Computed values

(HF)3(NF3) (R-3)
functional: r2SCAN+D3
ρ: 1.91 g/cm^3
E_hull (compound itself excluded from the hull): 16 meV per atom

Tl4PbI6 (P4/mnc)
functional: r2SCAN+rVV10
pressure dependence of the mean index of refraction d⟨n⟩/dP: 97.67 10⁻³ per GPa
stress-optical constant C_max: 72.6 per TPa
maximum acousto-optical figure of merit n⁶p²/(ρv³) for longitudinal sound waves: 407.83 10⁻¹⁵ s³/kg
largest Brillouin scattering figure of merit n⁷p²/ρv: 1687.2 10⁻⁹ m² s/kg

LiAuBi (F-43m)
functional: isotropic Eliashberg theory in PBEsol
superconducting transition temperature from isotropic Eliashberg theory: 0.2 K

Th3Ru (I-42m)
functional: r2SCAN
E_f: -0.3 eV/atom

Ra2IrH4 (I4/mmm)
functional: PBEsol
ρ(300 K) with SOC for 8 nm × 8 nm wire: 36.8 μΩ cm

SrIrP (P213)
functional: r2SCAN
cell volume per atom: 21 Å3/atom

CsTlSe (P3m1)
functional: r2SCAN+rVV10
net magnetization: 0.0 μ_B/atom

Hg2SnSe4 (I-4)
functional: HSE06
calculated direct band gap: 1.01 eV

SrCu2Ge2 (I4/mmm)
functional: r2SCAN
line resistivity at 8 nm linewidth and 300 K (square cross-section, r2SCAN): 18.1 μΩ cm

CaRh (Pm-3m)
functional: r2SCAN
ρ: 6.10 g/cm^3
E_hull (compound itself excluded from the hull): 130 meV per atom
cohesive energy: 4.02 eV/atom
DOS at E_F: 0.53 per eV per atom

BaIrN (P4/mmm)
functional: PBE+D3, from the Fermi surface
average plasma frequency: 5.45 eV

Rb3Au3P2 (R-3m)
functional: PBEsol
E_f: -0.5 eV/atom

Nb3Te4 (P63/m)
functional: a learned potential, quasi-harmonic to first order, on a structure that the potential relaxed and DFT didn't
average linear thermal expansion coefficient at 300 K (machine-learning potential): 9.4 ×10⁻⁶ K⁻¹
mean α_L (ML potential, 300–1000 K): 9.7 ×10⁻⁶ K⁻¹
Grüneisen γ (300 K, ML potential): 1.23
thermal pressure coefficient αK_T at 300 K (MLIP): 1.90 MPa/K
axial thermal expansivity along a at T = 300 K using a machine-learned force field: 8.3 ×10⁻⁶ K⁻¹
coefficient of thermal expansion in the b direction at 300 K calculated with a machine learning interatomic potential: 8.3 ×10⁻⁶ K⁻¹

CsTlI3 (Cmcm)
functional: r2SCAN+rVV10, for the best-conducting or the mean polarisation
interband onset energy (interband ε₂ = 1, best-conducting or average polarisation): 0.93 eV
lowest plasmon energy for the electric field along the most conductive direction or averaged over directions: 0.91 eV

CaMgCd (Imma)
functional: r2SCAN
cell volume per atom: 26 Å3/atom

1T-titanium disulfide (P-3m1)
functional: vdW-DF3-opt2
cell volume per atom: 19 Å3/atom
measured: volume 18.96 Å³/atom (diffraction)

Ti3TlC (Pm-3m)
functional: r2SCAN
maximum local magnetic moment: 0.27 μB
volume magnetization μ_0M: 0.00 T
absolute DOS spin polarization at E_F: 0.0 %
min(E_non-FM) − E_FM: -6 meV per magnetic atom

Rb2CuRhBr6 (R-3)
functional: r2SCAN+rVV10
calculated E_g: 0.4 eV

Lu2CI2 (P-3m1)
functional: r2SCAN+rVV10
effective hole mass m_h* along the direction of largest mass: 3.16 m₀
VB1–VB2 splitting at the VBM: 0.00 eV
minimum energy separation to the next conduction band for states near the CBM: 3.18 eV
smallest separation ΔE_min to the next band for near-edge hole states: 0.00 eV
average in-plane hole effective mass: 0.45 m₀

Tb2ZnTl3 (P3m1)
functional: r2SCAN
E_f: -0.3 eV/atom

zirconium tetrabromide (I4/mmm)
functional: r2SCAN+rVV10
net magnetization: 0.0 μ_B/atom

shannonite (dilead oxycarbonate)
functional: r2SCAN
net magnetization: 0.0 μ_B/atom

TaRuSb (F-43m)
functional: r2SCAN
cell volume per atom: 19 Å3/atom

Bi2InS4Cl (C2/m)
functional: r2SCAN+rVV10
effective hole mass m_h* along the direction of largest mass: 6.06 m₀
VB1–VB2 splitting at the VBM: 0.27 eV
minimum energy separation to the next conduction band for states near the CBM: 0.23 eV
smallest separation ΔE_min to the next band for near-edge hole states: 0.06 eV
average in-plane hole effective mass: 1.50 m₀